- LiICl2 in P63/mmc: GGA-PBEsol (remark: doubtful) static k value 12.0
- ZnIn2Se4 in R3m: LDA+U cell volume per atom 24.9 Å^3/atom; vs lab value: ZnIn2Se4 (I-4): volume = 26.60 Å³/atom (diffraction)
- Mg2Sn2P3As in No. 5, biaxial ε∥ = +1.5%, (001) plane: HISS calculated bandgap 2.26 eV
- TiPtSi in No. 62: GGA-PBEsol (remark: without LO-TO splitting) highest-frequency Γ mode without LO–TO splitting 452 cm^-1
- LaAgOSe in No. 129, under uniaxial strain of -1% in the [001] direction: HSE06 hybrid DFT cell volume per atom 20.0 Å^3/atom
- Y2ZrScP2 in No. 71, (001) plane strained biaxially by +1.6%, remaining dimensions unchanged: GGA-PBEsol lowest zone-center optical phonon frequency (negative if imaginary) 118.3 cm^-1
- YRu2SiP in No. 107: HSE06 hybrid DFT near-Fermi-level density of states (DOS, window half-width ≈ 0.2 eV) 0.256 states/eV per atom
- TiNiGe in No. 62, +2% strain along the [010] axis, no transverse cell relaxation: MACE-MPA-0 (machine-learned potential) E(ε) − E(0) 3.885 meV/atom, uniaxial tensile stress (negative in compression) 4.339 GPa
- Cu8PdPt in No. 83: r2SCAN meta-GGA ΔEf -0.09 eV atom⁻¹
- K4NiSb2S8 in P-1: GGA-PBEsol (remark: doubtful) hole eff. mass (directional harmonic avg.) 3.145 m_e
- MgZnK2F6 in No. 225: PET-MAD-S 1.6 (machine-learned potential) GH 45.47 GPa, Hill Young's modulus EH 115.1 GPa, elastic constant C11 148.3 GPa, elastic constant C12 48.79 GPa, elastic constant C44 42.83 GPa, Poisson's ratio νH in the Hill approximation 0.266
- WOCl4 in P-1: DFT-LDA calculated bandgap 1.78 eV
- K4PdPtS4 in No. 8: PET-OMat-S (machine-learned potential) Debye characteristic temperature from elastic data 211.9 K
- ZrRuCuZn in No. 47: r2SCAN meta-GGA ΔEf -0.25 eV atom⁻¹
- Na2LiAg2AuC6 in No. 5: GGA-PBEsol ΔEf 0.44 eV atom⁻¹
- SbPO4 in No. 63: HSE06 hybrid DFT (remark: doubtful: the result may have an error that comes from the set-up or the analysis) average of the 8 shortest interatomic distances from the Sb site 2.485 Å
- BeHgS2 in P-4m2, -1.5% uniaxial strain along [001]: DFT-LDA calculated direct band gap 1.158 eV
- MgAg2SnS4 in No. 111: GGA-PBEsol ΔEf -0.53 eV atom⁻¹
- GaAl2P2As in No. 156, under 1.5 GPa pressure: r2SCAN meta-GGA cell volume per atom 20.8 Å^3/atom
- TiTaMoRh in No. 216: DFT-LDA cell volume per atom 15.0 Å^3/atom
- Ba2MgF6 in No. 139, biaxial ε∥ = +1.5%, (001) plane: r2SCAN meta-GGA cell length a 4.094 Å, lattice parameter c 16.13 Å, theoretical density 5.072 g/cc, mean distance to the closest neighbouring atom 2.247 Å, minimum first-shell distance around Ba 2.599 Å, maximum first-shell bond length around barium 3.179 Å
- ZrPdGe2 in No. 129: SevenNet-l3i5 (machine-learned potential) cell volume per atom 17.6 Å^3/atom
- Zr2SSe2Te in No. 156: r2SCAN+rVV10 cell volume per atom 26.6 Å^3/atom
- InGa4P2As3 in R3m: r2SCAN meta-GGA ΔEf -0.44 eV atom⁻¹
- ordered AlAs0.6Sb0.4 in No. 44: GGA-PBEsol conduction-band effective mass 0.33 m_e
- Cu3BS4 in No. 121: MACE-MPA-0 (machine-learned potential) cell volume per atom 16.1 Å^3/atom
- TaMoCoPt in No. 2: HISS cell volume per atom 14.3 Å^3/atom
- In3Ga2N4As in No. 160, under uniaxial strain of +1.5% in the [0001] direction: r2SCAN+SOC near-Fermi-level density of states (DOS, window half-width ≈ 0.2 eV) 0.054 states/eV per atom, E(ε) − E(0) 2.166 meV/atom, uniaxial tensile stress (negative in compression) 3.027 GPa
- MgLu2O4 in No. 74: HSE06 hybrid DFT bulk modulus B 144 GPa
- InScAl3Sb5 in No. 44: r2SCANh calculated direct band gap 1.534 eV
- Be3Zn2SeTe4 in R3m, -2.25% uniaxial strain along [11-20]: HSE06 hybrid DFT calculated direct band gap 2.071 eV
- rock-salt MgO, +3% [001]/[110] shear strain: HSE06 hybrid DFT calculated bandgap 6.39 eV; vs lab value: unstrained MgO (Fm-3m): band gap = 7.8 eV